First-principles data

DFT (LDA) gives trigonal Al2GaSb3 in P3m1, no. 156 a volume of 28.2 Å³/atom.
MACE-MPA-0 (machine-learned potential) predicts that monoclinic InNi4Sb in C2/m, no. 12 has a volume of 14.0 Å³/atom.
DFT (r2SCAN) predicts that rhombohedral ZnSiSe3 in R-3, no. 148 has a volume of 22.3 Å³/atom.
PET-OMAD-S (machine-learned potential) gives delafossite silver indium oxide in R-3m, no. 166 a volume of 14.7 Å³/atom. In the lab, it shows a volume of 14.63 Å³/atom (diffraction).
Stillinger-Weber (force field) predicts that Cd3ZnSe2Te2 in Amm2 has a volume of 29.3 Å³/atom.
DFT (r2SCAN) predicts that Mg2Co3Ga in R-3m (-1% biaxial strain in the (0001) plane) has a volume of 13.7 Å³/atom.
GFN1-xTB (tight binding) predicts that spinel Ti2MgO4 (+1% uniaxial strain along [001]) has a volume of 9.2 Å³/atom.
DFT (PBEsol) predicts that tetragonal Bi2Mg2RbK in P4mm, no. 99 has a volume of 34.1 Å³/atom.
DFT (PBEsol) gives tetragonal Lu3Si2N3O4 in I-4m2, no. 119 a volume of 10.1 Å³/atom.
PET-OMAD-S+D3(BJ) (machine-learned potential) predicts that rhombohedral indium monotelluride in R-3m, no. 166 has a volume of 32.9 Å³/atom. In experiments on InTe (Fm-3m), the volume is 29.22 Å³/atom (diffraction).
r2SCAN+D3(BJ)-ATM+SOC gives monoclinic CuAuRb2Se2 in C2/m, no. 12 (+2% uniaxial strain along [001]) a volume of 33.6 Å³/atom.
r2SCAN+rVV10 gives Pb4S3Se3Te2 in P3m1 a volume of 27.7 Å³/atom.